Simulation summary

PBE0 gives MoSSe (P63mc) a computed energy band gap of 1.89 eV. When MoSSe (P3m1) is measured, the band gap is 1.96 eV (film, 1 layer, 13 K, scanning tunnelling spectroscopy).
LAK predicts that B₂Co₃Sc (P6/mmm) has a computed energy band gap of 0.00 eV.